Simulation summary

Compound; Symmetry; Case; measured; Method; Remark; Result
In1 S1; -; 2D form, bilayer, parallel stacking, S over In; -; PBE+D3(BJ); -; CBM depth below vacuum 4.71 eV
B2 S2 Te1; -; 2D form; -; revPBE+D3(BJ); -; electron work function 3.56 eV
As1 Mg3 P1; Cmme; superlattice with 1/1 periodicity; -; DFT-PBE; doubtful: it includes the strain energy of another functional's geometry; ΔHf -0.44 eV atom⁻¹
K1 Li1 O6 Ta2; R3; -; -; DFT-PBE; doubtful: it includes the strain energy of another functional's geometry; ΔHf -2.61 eV atom⁻¹
MoS2; -; sheet, two layers, turned 180°, S over a hollow; -; hybrid DFT (HSE06); -; CBM depth below vacuum 4.12 eV
KNaAu2; P4/mmm; -; -; MACE-MPA-0 (machine-learned potential); -; "elastic modulus C44 14.05 GPa; Γ-point frequency of the computational cell's topmost phonon branch 163.7 cm⁻¹"
CoIrNi2Cu4; Pm; 1 + 1 superlattice; -; DFT (LDA); -; net magnetic moment μ 0.32 μB per atom
C2 Ge2 Nb1 Si1 Sn2; P3m1; superlattice with 2/2 periodicity; -; WC; -; N(E) within ~0.4 eV of EF 0.477 states/eV per atom
S2 W1; P63/mmc; -; S2 W1 (single layer, P63/mmc): hole mass = 0.4 m_e (monolayer, film, 110 K, ARPES); DFT-PBE; -; reciprocal of the direction-averaged inverse hole effective mass 0.630 m_0
Hf1 S8 Ta2 Zr1; P2/m; -; -; PBE+D3(BJ); -; mean atomic volume 19.8 Å³/atom
Cd2 Mg1 Te4 Zn1; P2221; superlattice with 2/2 periodicity; -; PET-OMat-S (machine-learned potential); -; "modulus of rigidity (Hill average) 14.85 GPa; Hill Young's modulus EH 39.20 GPa"
ordered AlP0.75As0.25; Amm2; -; -; GFN1-xTB (tight binding); -; "modulus of rigidity (Hill average) 35.75 GPa; Hill Young's modulus EH 91.61 GPa; Γ-point frequency of the computational cell's topmost phonon branch 384.5 cm⁻¹; VRH Poisson's ratio 0.281; empirical-model Hv 5.399 GPa; longitudinal acoustic velocity (polycrystalline average) 6.629 km/s"
ordered NiSe0.5S0.5; P-3m1; superlattice with 4/4 periodicity; -; PET-OMat-S (machine-learned potential); -; mean atomic volume 14.4 Å³/atom
Ag1 Al1 S1 Se1; P-4; superlattice with 2/2 periodicity; -; DFT-PBEsol; -; average electron effective mass 0.16 m_0
Bi2 Mn1 Te4; -; 2D form, untwisted bilayer, Te over a subsurface Te site of the other layer; -; DFT (LDA); -; computed E_gap 0.27 eV
PbCl2; -; sheet, two layers, turned 180°, Cl over Cl; -; DFT (LDA); -; computed E_gap 2.81 eV
CdCl2; -; sheet, two layers, parallel, Cl over Cd; -; PBEsol+D3; -; IP 8.04 eV
A15 Mo3Al; Pm-3n; -; -; DFT-PBE; -; mean atomic volume 15.3 Å³/atom
Pb; Fm-3m; -; -; DFT-PBE; doubtful; N(E) within ~0.4 eV of EF 0.530 states/eV per atom
I1 Lu1 P1 Tl1; -; 2D form, bilayer, parallel stacking, Tl over I; -; rVV10; doubtful; IP 5.46 eV
Ge1 S1 Se1 Sn1; Pm; -; -; DFT (LDA); -; average electron effective mass 0.30 m_0
Sb2 Se2 Te1; -; 2D form; -; PBE+D3(BJ); -; ΔHf -0.15 eV atom⁻¹
Hg1 Mg1 Pt1 Si1; P63mc; -; -; LAK; -; computed E_gap 0.00 eV
S2 Sc1 Tl1; R-3m; -; -; PET-OMat-S (machine-learned potential); -; ΔHf -1.38 eV atom⁻¹
S2 Zr1; -; 2D form, parallel-stacked bilayer, S on top of S; -; MACE-MPA-0+D3(BJ) (machine-learned potential); -; bilayer binding energy 0.295 J/m^2
Co1 Fe1 Ni1 Pd1; Pmmm; -; -; DFT (LDA); doubtful: it includes the strain energy of another functional's geometry; ΔHf 0.02 eV atom⁻¹
Hf1 O6 Sr2 Ta1; P4/mmm; superlattice with 1/1 periodicity; -; DFT-PBE; -; N(E) within ~0.4 eV of EF 0.181 states/eV per atom
Se1 Te1 Ti1; P3m1; -; -; DFT-PBEsol; -; mean atomic volume 23.3 Å³/atom
Cd1 Mg1 O4 Zn2; P-4m2; superlattice with 1/1 periodicity; -; SevenNet-l3i5 (machine-learned potential); -; mean atomic volume 13.4 Å³/atom
In1 Te1; -; 2D form; -; PBE+D3(BJ); -; "unit-cell edge length a 4.305 Å; mean distance to the closest neighbouring atom 2.823 Å; vertical distance between the top and bottom atoms 5.612 Å"
ordered Hf0.5Zr0.5Cl4; P-1; superlattice with 2/2 periodicity; -; r2SCAN+D3(BJ); doubtful; average electron effective mass 4.72 m_0
In3GaTe2S2; P3m1; -; -; DFT (r2SCAN); doubtful: it includes the strain energy of another functional's geometry; ΔHf -0.51 eV atom⁻¹